* NaLi(N3)2 in C2/m, compare: mixture: RPBE against the same mixture RPBE energy relative to the mixture of competing phases 51 meV atom⁻¹
* Cu3Ge4TcO12 in R-3: DFT (r2SCAN) atomic volume 9.7 A^3/atom
* Al(HF2)F2 in C2/m: DFT (r2SCAN) magnetic moment 0.00 μB/atom
* KNa2AuO2 in Pnnm: DFT-PBE compression modulus 32 GPa
* Cr3F8 in P-1: r2SCAN+U (remark: the magnetic order is undecided) largest atom-resolved magnetic moment 3.05 Bohr magnetons, magnetisation μ_0M 0.00 T, energy of the lowest non-ferromagnetic order relative to the ferromagnetic state -6.3 meV per magnetic atom
* Zr2TiFe3Si3 in Ima2, NSP calculation: DFT (r2SCAN) atomic volume 14.0 A^3/atom
* MgSiN2 in P41212: DFT (r2SCAN) calculated band gap 4.20 eV [measured: MgSiN2 (Pna21): band gap = 5.6 eV (X-ray emission and absorption)]
* HT-LCO: hybrid DFT (HSE06) calculated band gap 4.25 eV
* Y3Ag3Sn2Se8 in R-3m: r2SCAN+rVV10 formation enthalpy -1.15 eV per atom
* NaMnP in P4/nmm, transition: Néel: r2SCAN+rVV10 fit to orders, mean field mean-field T_N from exchange constants fitted to magnetic orderings 1781 K
* Rb2NaIrH6 in Fm-3m: hybrid DFT (HSE06) calculated band gap 3.62 eV
* Li5EuPbSn in P4/mmm: DFT (r2SCAN) largest atom-resolved magnetic moment 6.85 Bohr magnetons, magnetisation μ_0M 0.00 T, magnitude of the spin polarisation of the Fermi-level density of states 0.0 %, energy of the lowest non-ferromagnetic order relative to the ferromagnetic state -40 meV per magnetic atom
* NiZrF6 in R-3: r2SCAN+U largest atom-resolved magnetic moment 1.77 Bohr magnetons, magnetisation μ_0M 0.00 T, energy of the lowest non-ferromagnetic order relative to the ferromagnetic state -1 meV per magnetic atom
* Ni2CoF6 in P312: DFT-PBE atomic volume 11.4 A^3/atom
* Na4CuAuBi2 in C2/m: r2SCAN+rVV10 compression modulus 28 GPa
* PdTeS in P-1: r2SCAN+rVV10 calculated density 7.08 g/cm^3, cohesive energy 3.64 eV per atom, DOS at E_F 0.242 per eV per atom
* SrWO4 (strontium tungstate) in Cmcm: hybrid DFT (HSE06) calculated E_g^dir 6.24 eV
* BaGa2Se4 in P4/nbm: DFT-PBE calculated density 4.69 g/cm^3, decomposition energy (negative if stable) -45 meV atom⁻¹, cohesive energy 3.62 eV per atom [measured: BaGa2Se4 (SrAl2Se4 type, Cccm): density = 4.78 g/cm³ (directly measured density)]
* Mg3Ge2O5(OH)4 in P31m: r2SCAN+rVV10 atomic volume 10.4 A^3/atom
* CrN in P42/mmc: DFT (r2SCAN) largest atom-resolved magnetic moment 2.15 Bohr magnetons, magnetisation μ_0M 0.00 T, magnitude of the spin polarisation of the Fermi-level density of states 0.0 %, energy of the lowest non-ferromagnetic order relative to the ferromagnetic state -59 meV per magnetic atom [measured: CrN (orthorhombic antiferromagnetic, Pnma): ordered moment = 2.36 μB (for Cr, neutron diffraction)]
* Cr2TiVO8 in Imm2: r2SCAN+U formation enthalpy -2.48 eV per atom
* CuPt-ordered InAlP2: r2SCAN+rVV10 calculated density 3.70 g/cm^3, decomposition energy (negative if stable) 29 meV atom⁻¹, cohesive energy 3.88 eV per atom
* BaY2F8 (BYF) in C2/m: hybrid DFT (HSE06) calculated E_g^dir 9.62 eV
* CrSbO3 in R3m: r2SCAN+U formation enthalpy -1.81 eV per atom